Computed values

According to r²SCAN, W3MoSe8 in Imm2 has a computed band gap of 0.94 eV. According to SCAN, bcc In has a computed band gap of 0.00 eV. Experiment gives In (I4/mmm) a band gap of 0 eV (a metal, no gap). At the HSE06@PBE level, Cd1 Mg1 S1 Se1 in P3m1 shows a computed band gap of 2.65 eV. At the GFN1-xTB (tight binding) level, ordered W0.5Mo0.5Se2 in P-6m2 shows a computed band gap of 1.10 eV. In experiments on W0.5Mo0.5Se2 (monolayer, P63/mmc), the optical gap is 1.57 eV (monolayer, 300 K, photoluminescence).